{"compound": "ordered ZrAl0.5In0.5", "space_group": "I4/mmm", "method": "MACE-MPA-0 (machine-learned potential)", "remark": "without LO-TO splitting", "top optical phonon [cm⁻¹]": 217}
{"compound": "ordered In0.5Ga0.5Se0.5Te0.5", "space_group": "P3m1", "system": "-1.5% (0001) biaxial strain", "method": "r²SCAN+D3(BJ)", "remark": "without LO-TO splitting", "top optical phonon [cm⁻¹]": 262}
{"compound": "ScCuS2", "space_group": "P3m1", "method": "PET-MAD-S 1.6 (machine-learned potential)", "remark": "without LO-TO splitting", "top optical phonon [cm⁻¹]": 367}
{"compound": "BaWSe4", "space_group": "I4_1/amd", "method": "DFT (PBEsol)", "remark": "without LO-TO splitting", "top optical phonon [cm⁻¹]": 318}
{"compound": "BaMgS2", "space_group": "Cmcm", "method": "SevenNet-l3i5 (machine-learned potential)", "remark": "without LO-TO splitting", "top optical phonon [cm⁻¹]": 388}
{"compound": "NbIr3", "space_group": "P6_3/mmc", "method": "r2SCAN meta-GGA", "remark": "without LO-TO splitting", "top optical phonon [cm⁻¹]": 216}
{"compound": "Mg2CdSe2Te", "space_group": "Cmc21", "system": "-1% uniaxial strain along [100]", "method": "r2SCAN meta-GGA", "remark": "without LO-TO splitting", "top optical phonon [cm⁻¹]": 290}
{"compound": "CS2", "space_group": "R-3c", "method": "rVV10", "remark": "without LO-TO splitting", "top optical phonon [cm⁻¹]": 1518, "experimental value": "CS2 (Cmce): highest zone-centre phonon = 1530 cm⁻¹ (ATR infrared)"}